First-principles data

Crystal	Space group	System	Functional	Remark	Result	experiment
Au7Ba4F32Y	P1	no spin	r2SCAN	-	volume per atom 16.6 Å³ per atom	-
CuIn3P2Te2	Fmm2	-	HSE06	-	calculated direct gap Eg^dir 0.89 eV; calculated electronic band gap Eg with SOC included 0.76 eV	-
BeCd4Se5	I-4	V_{Se}^{0}	HSE06	-	vacancy-induced change in total magnetic moment 0.00 μB	-
(11-2) InS3Sc surface	C2/m	-	r2SCAN+rVV10	-	E_surf 0.53 J/m^2	-
(100) PtUZn surface	Pnma	-	r2SCAN	-	E_surf 1.46 J/m^2	-
CoNi7Si8	P-1	interstitial F	r2SCAN	with the framework broken	binding energy of a single interstitial F atom -0.32 eV	-
NdTe2Se	Cmcm	-	optB86b-vdW	-	volume per atom 29.0 Å³ per atom	volume 28.31 Å³/atom (diffraction)
CoMgNi	Imma	-	r2SCAN	-	largest local moment 1.86 μB; saturation magnetic polarisation Js 0.62 T; magnitude of the spin polarization at the Fermi level 39 %; energy advantage of parallel spin alignment over the best alternative arrangement 25 meV per magnetic atom	-
Ag16Ca7Se16Zn	Cm	no spin	r2SCANh	-	calculated electronic band gap 1.36 eV	-
CrPRu	Pnma	-	r2SCAN	-	largest local moment 3.01 μB; saturation magnetic polarisation Js 0.00 T; energy advantage of parallel spin alignment over the best alternative arrangement -265 meV per magnetic atom	-
TaVO5	P4/n	(001) surface	r2SCAN	-	E_surf 0.51 J/m^2	-
Ca5Pd2Sb	I4/mcm	neutral Ca vacancy, Ca-rich	r2SCAN	-	formation energy E_f 0.97 eV	-
(11-2) AgBaHoS3 surface	C2/m	-	r2SCAN+rVV10	-	E_surf 0.72 J/m^2	-
Hf3Co2In3	P-62m	-	r2SCAN	-	formation enthalpy -0.34 eV/atom	-
F6K2MgZn	P4/mmm	-	r2SCAN	-	formation enthalpy -3.21 eV/atom	-
CLa2	Fd-3m	-	r2SCAN	the magnetic order is undecided	largest local moment 0.15 μB; saturation magnetic polarisation Js 0.18 T; magnitude of the spin polarization at the Fermi level 53 %	-
CoAuSn2	P-3m1	-	r2SCAN+rVV10	-	bulk elastic modulus 109 GPa	-
BeS4Zn3	I-42m	-	r2SCAN+rVV10	-	volume per atom 18.0 Å³ per atom	-
(0001) IKO6Ti surface	P312	-	r2SCAN	-	E_surf 0.36 J/m^2	-
(110) Cu3MnTi8 surface	P4/mmm	-	r2SCAN	-	work function 3.82 eV	-
rhombohedral In2O3	-	-	r2SCANh	-	formation enthalpy -1.83 eV/atom	formation enthalpy -925.92 kJ/mol, or -1.9193 eV/atom (α, 298 K)
Hg2ZnSe3	Cc	interstitial F	r2SCAN+rVV10	-	binding energy of a single interstitial F atom 1.70 eV; ΔV on adding one F atom 2.0 Å³; ΔM_tot of the cell on adding one F atom 0.00 μB	-
wolframite-type MgO4W	P2/c	-	an optimally tuned hybrid with spin-orbit coupling	-	calculated electronic band gap 5.55 eV	optical gap 4.17 eV (at an unstated temperature, by ultraviolet–visible spectroscopy, on a sample made by solid-state reaction)
Li2Pd5Si	Pbam	-	r2SCAN	-	formation enthalpy -0.58 eV/atom	-
Al6C3N2	R-3m	-	HSE06	-	calculated direct gap Eg^dir 1.39 eV	-
(001) AsScTi surface	I4/mmm	-	r2SCAN	-	work function 2.54 eV	-
Ge4LuZr5	Amm2	-	r2SCAN	-	volume per atom 19.9 Å³ per atom	-
hexagonal antiperovskite Ba3SbN	P63/mmc	-	r2SCAN	-	total magnetic moment per atom 0.00 μB per atom	-
BaCoO5Y2	Pnma	-	HSE06	-	calculated direct gap Eg^dir 3.91 eV; ρ_calc 6.10 g/cm^3; formation energy ΔEcp relative to the most competing phases 2 meV atom⁻¹	-
Hf15N8Sc	Imm2	-	r2SCAN	-	ρ_calc 12.76 g/cm^3; formation energy ΔEcp relative to the most competing phases 36 meV atom⁻¹; E_coh 7.09 eV/atom; Fermi-level density of states 0.40 per eV per atom	-
(10-11) BaGa2Pd3 surface	P6/mmm	-	r2SCAN	-	E_surf 1.05 J/m^2	-
Al8LiMn2	Pbam	-	r2SCAN	-	volume per atom 16.4 Å³ per atom	-